Computed values

Formula	Symmetry	Method	Remark	Maximum zone-center phonon frequency (no LO-TO splitting) [cm⁻¹]	experimental value
InAl3As3Sb	R3m, rhombohedral	PBEsol	without LO-TO splitting	370	-
Mg4La2AuAg	Amm2, orthorhombic	PET-OMAD-S (machine-learned potential)	without LO-TO splitting	240	-
La6PSb5	C2/m, monoclinic	MACE-MPA-0 (machine-learned potential)	without LO-TO splitting	170	-
CaAg4ZnGa2	R-3m	PET-OMAD-S (machine-learned potential)	without LO-TO splitting	211	-
BaMg2AuAg	I4mm, tetragonal	PBEsol	without LO-TO splitting	246	-
Sb2SeTe2	C2/m	PET-OMAD-S+D3(BJ) (machine-learned potential)	without LO-TO splitting	177	Sb2SeTe2 (rhombohedral tetradymite-type, R-3m): highest zone-centre phonon 168 cm⁻¹ (300 K, polarised micro-Raman)
In4GaAs4Sb	Cm, monoclinic	MACE-MPA-0+D3(BJ) (machine-learned potential)	without LO-TO splitting	240	-
Ga3Al2P3Sb2	Imm2, orthorhombic	SevenNet-0 (machine-learned potential)	without LO-TO splitting	399	-
Sr3NiAg	C2/m, monoclinic	PBEsol	without LO-TO splitting	275	-
AgCu4Zn5	P4/mmm, tetragonal	PBEsol	without LO-TO splitting	215	-
YGaSe2	R-3m, rhombohedral	PBEsol	without LO-TO splitting	207	-
Ga5P2AsSb2	Imm2, orthorhombic	PBEsol	without LO-TO splitting	340	-